Simulation summary

With optB88-vdW, we obtain for L12 PdCu3 (space group Pm-3m) a density of electronic states g(E) within roughly 0.2 eV on either side of the Fermi level of 0.374 states/eV per atom and a ⟨v<sub>F</sub>⟩ of 7.093 10⁵ m/s.

With DFT (r2SCAN), we obtain for Ti<sub>2</sub>BC (space group Amm2) a density of electronic states g(E) within roughly 0.4 eV on either side of the Fermi level of 0.354 states/eV per atom and a highest zone-center phonon frequency of the computed cell of 688.2 cm^-1.

With DFT (r2SCAN), we obtain for LaTi<sub>3</sub> (space group P-6m2) a formation energy from the elements of 0.27 eV atom⁻¹.

Calculations on Mn<sub>2</sub>GaGe (space group Fm-3m) with DFT (r2SCAN) yield a formation energy from the elements of 0.03 eV atom⁻¹.

Calculations on Ag<sub>2</sub>RhCu (space group P4mm) with DFT (r2SCAN) yield a Drude plasma energy ħω_p along the c axis of 5.297 eV, a ρ<sub>0λ</sub> averaged over transport directions of 8.554 10⁻¹⁶ Ω m², a basal-plane resistivity scaling figure of merit (ρ<sub>0λ</sub>) of 7.254 10⁻¹⁶ Ω m² and a product of resistivity and electron mean free path along the c direction of 13.33 10⁻¹⁶ Ω m².

Calculations on Hf<sub>3</sub>AgCu<sub>2</sub> (space group P4/mmm) with SevenNet-l3i5 (machine-learned potential) (remark: without LO-TO splitting) yield a highest-frequency Γ mode without LO–TO splitting of 138 cm^-1.

With DFT (PBEsol), we obtain for LiAgCl<sub>2</sub> (space group I-42d) a K<sub>0</sub> of 29 GPa.

With WC, we obtain for TaCoCuAl (space group Pmm2) a density of electronic states g(E) within roughly 0.2 eV on either side of the Fermi level of 0.696 states/eV per atom and a ⟨v<sub>F</sub>⟩ of 3.103 10⁵ m/s.

With DFT (PBEsol), we obtain for TlHCl<sub>2</sub> (space group R-3m) a lowest zone-centre optic mode frequency (negative when imaginary) of 39.10 cm^-1, an average high-frequency dielectric constant of 2.901, an isotropically averaged refractive index n(λ → ∞) of 1.703 and a Δn (n<sub>e</sub> − n<sub>o</sub>) of 0.093.

Calculations on Al4SiC4 (space group P63mc) (+1% uniaxial strain along [1-100]) with DFT (r2SCAN) yield a calculated smallest valence-to-conduction band gap at the same k-point of 2.115 eV. Experiment gives unstrained Al4SiC4 (hexagonal wurtzite-type Al4SiC4, P63mc) a smallest direct gap of 3.2 eV (phase modulated spectroscopic ellipsometry).

With DFT (PBEsol), we obtain for Ba<sub>2</sub>VS<sub>2</sub>Se<sub>2</sub> (space group I4/mmm) a formation energy from the elements of -1.58 eV atom⁻¹.

With DFT (PBEsol), we obtain for CaAs<sub>2</sub> (space group C2/m) a volume of 23.4 Å³/atom.

With r2SCAN+rVV10, we obtain for RuIrGe2 (space group Pmc21) a density of electronic states g(E) within roughly 0.2 eV on either side of the Fermi level of 0.332 states/eV per atom.

Calculations on ZrRuAl (space group Cmcm) with TM yield a calculated band gap of 0.00 eV.

With LAK, we obtain for stannite Ag<sub>2</sub>CdSnS<sub>4</sub> (remark: doubtful: it includes the strain energy of another functional's geometry) a formation energy from the elements of -0.57 eV atom⁻¹. In experiments on Ag2CdSnS4 (phase not stated), the formation enthalpy is -383.3 kJ/mol (298 K).

With DFT (PBEsol), we obtain for TaNbPt<sub>2</sub> (space group C2/m) a K<sub>0</sub> of 262 GPa.

Calculations on hafnium monosilicide (HfSi) (space group Cmcm) with DFT (LDA) yield a volume of 16.3 Å³/atom. Experimentally, HfSi (Pnma) has a volume of 16.97 Å³/atom (diffraction).

With DFT (PBEsol), we obtain for Cs2Na3AgF6 (space group C2) a volume of 17.6 Å³/atom.

With MS0, we obtain for MgBeGe<sub>2</sub>P<sub>4</sub> (space group I-4) (+2% biaxial strain in the (110) plane) a calculated band gap of 1.55 eV.

Calculations on Ag2CuIn (space group P4/mmm) with DFT (r2SCAN) (remark: without LO-TO splitting) yield a highest-frequency Γ mode without LO–TO splitting of 169 cm^-1.

With PET-MAD-S 1.6 (machine-learned potential), we obtain for YRhTe (space group F-43m) a Voigt–Reuss–Hill shear modulus of 41.76 GPa, a VRH-averaged elastic modulus E of 110.5 GPa, an elastic constant C<sub>11</sub> of 166.6 GPa, an elastic constant C<sub>12</sub> of 73.39 GPa, an elastic constant C<sub>44</sub> of 38.81 GPa and a polycrystalline Poisson's ratio ν (Hill average) of 0.324.

With N12, we obtain for AuAlS2 (space group P2/c) (+1.5% uniaxial strain along [001]) an E<sub>strain</sub> of 1.344 meV/atom and a longitudinal stress in uniaxial tension (+) or compression (−) of 1.755 GPa.

Calculations on CdZn<sub>3</sub>O<sub>4</sub> (space group R3m) (at 3 GPa) with hybrid DFT (HSE06) yield a lowest zone-centre optic mode frequency (negative when imaginary) of 44.08 cm^-1.

Calculations on AlB7N8 (space group P3m1) (-0.5% biaxial strain in the (0001) plane) with RS-DDH yield a calculated band gap of 4.85 eV.